Ga2TeSe (P63mc, No. 186), +1.6% (0001) biaxial strain, out-of-plane dimension fixed / HSE06@PBE / theoretical lowest direct bandgap: 0.795 eV; vs measured: GaTe0.5Se0.5 (alloy, monoclinic, C2/m): band gap 1.8 eV (nanostructure, photoluminescence)
BiBaAsO6 (P312, No. 149) / PBEsol+D3(BJ) / volume per atom: 16 Å³ per atom
InFe7CN (P4/nmm, No. 129) / MACE-MPA-0 (machine-learned potential) / polycrystalline shear wave velocity: 3.374 km s⁻¹ / Debye temperature ΘD from the average sound velocity: 501.2 K
IrTiO3 (R-3m, No. 166) / PBEsol+U / DOS within ~0.2 eV of EF: 0.560 states/eV per atom / spin polarization ratio near the Fermi energy: 62.44 % / maximum site-projected spin moment: 1.261 μ_B
Ag4Ni2PtCo (I4mm, No. 107) / r2SCAN meta-GGA / formation energy from the elements: 0.3 eV atom⁻¹
NiPd3Fe2 (C2/m, No. 12) / r2SCAN-L / magnetic moment: 1.3 μB/atom
VMo2WSe8 (P3m1, No. 156) / SevenNet-0 (machine-learned potential) (remark: doubtful: it includes the strain energy of another functional's geometry) / formation energy from the elements: -0.7 eV atom⁻¹
C8H7ClO2Ru (P-1, No. 2), biaxially strained by +1% in the (001) plane / HSE06+D3(BJ) / electron band mass: 3.15 m0
Sn5GaMg4 (P4/mmm, No. 123), +2% uniaxial strain parallel to [110] / DFT (PBEsol) / DOS within ~0.2 eV of EF: 0.428 states/eV per atom / strain-induced change in total energy: 0.783 meV atom⁻¹ / uniaxial stress (tension positive): 0.466 GPa
Al7Ti2 (Fmmm, No. 69) / HSE06 hybrid DFT / DOS within ~0.2 eV of EF: 0.380 states/eV per atom
In2PAs (Pm, No. 6) / GFN1-xTB (tight binding) / incompressibility: 60 GPa
MnIr (P4/mmm, No. 123) / DFT (PBEsol) / volume per atom: 13 Å³ per atom; vs measured: volume 13.53 Å³/atom (diffraction)
Cd3GeS3Te (Amm2, No. 38) / DFT (PBEsol) / theoretical lowest direct bandgap: 1.376 eV
PdMn (P4/mmm, No. 123), P = 3 GPa / DFT (PBEsol) (remark: not the ground state) / volume per atom: 14 Å³ per atom; vs measured: PdMn (P4/mmm) at ambient pressure: volume 14.84 Å³/atom (diffraction)
MoVN2 (Pmm2, No. 25) / RPA@r2SCAN / formation energy from the elements: -0.8 eV atom⁻¹
Ni3Pt5 (Cmmm, No. 65), without spin polarization / DFT (PBEsol) / total energy minus that of the run with ferromagnetic starting moments: 24.73 meV per Ni atom
CO2 (Pnma), at 3 GPa / r2SCAN+D3(BJ) / minimum optical phonon frequency ω_min at the Γ point (imaginary modes negative): 61.82 1/cm
PtCo3 (I4/mmm, No. 139) / MACE-MPA-0 (machine-learned potential) / arithmetic mean of the Voigt and Reuss shear moduli: 114.4 GPa / Young's modulus E in the Hill approximation: 292.7 GPa / elastic stiffness c11: 328.5 GPa / elastic stiffness c12: 169.4 GPa / elastic stiffness c13: 164.9 GPa / elastic stiffness c33: 336.4 GPa
CdCu2SiSe2Te2 (Fmm2, No. 42) / SG4 / Debye temperature ΘD from the average sound velocity: 224.9 K
AlInSb2 (R3m, No. 160), biaxially strained by -2% in the (0001) plane / PET-OMAD-S (machine-learned potential) / strain-induced change in total energy: 7.362 meV atom⁻¹ / average of the two in-plane principal stresses (tension taken as positive): -1.915 GPa
Ta2Zn3Al3 (Pmmm) / PET-OMat-S (machine-learned potential) / arithmetic mean of the Voigt and Reuss shear moduli: 76.56 GPa / Young's modulus E in the Hill approximation: 191.2 GPa / ν_VRH: 0.249 / aggregate compressional wave velocity VP: 5.164 km s⁻¹ / polycrystalline shear wave velocity: 2.987 km s⁻¹ / Debye temperature ΘD from the average sound velocity: 396.3 K
Cd2MgCaBa2Sb2As2 (Cm, No. 8) / DFT-LDA (remark: doubtful: it includes the strain energy of another functional's geometry) / formation energy from the elements: -0.8 eV atom⁻¹
Ga2Co2Tl2O9 (Pbam, No. 55) / PBE+U / lattice parameter a: 7.471 Å / lattice parameter b: 8.461 Å / c: 5.880 Å
ZnHg3Se4 (Amm2, No. 38) / HSE06 hybrid DFT / theoretical lowest direct bandgap: 0.302 eV
Zn5Ni4 (I4/mmm, No. 139) / r2SCAN meta-GGA / DOS within ~0.2 eV of EF: 0.459 states/eV per atom
HfSrF6 (R-3, No. 148) / HSE06 hybrid DFT / theoretical lowest direct bandgap: 9.341 eV
C2H6Zn (P21/c, No. 14), P = 0.5 GPa / HSE06+D3(BJ) / electron band mass: 1.03 m0
BiS2 (C2/m, No. 12), in the SbS2 lattice / HSE06+D3 / average distance from each atom to its closest neighbor: 2.393 Å / mean distance d_avg of the 5 nearest atoms from the Bi site: 2.739 Å
Ta3Ba4LiO12 (Im-3m, No. 229) / SevenNet-0 (machine-learned potential) / aggregate compressional wave velocity VP: 5.570 km s⁻¹ / polycrystalline shear wave velocity: 3.235 km s⁻¹ / Debye temperature ΘD from the average sound velocity: 439.9 K
alpha-SeO2, -1.2% uniaxial strain parallel to [100] / GW (G0W0@r2SCAN) / theoretical lowest direct bandgap: 5.625 eV / optical transition energy (median): 8.985 eV
HgCl2 (Fm-3m, No. 225) / r2SCAN+D4 (remark: doubtful: it includes the strain energy of another functional's geometry) / ΔE relative to Pnma: 226.1 meV atom⁻¹
Pb2Hg2ZnTe5 (I-4m2) / r2SCAN meta-GGA / formation energy from the elements: -0.2 eV atom⁻¹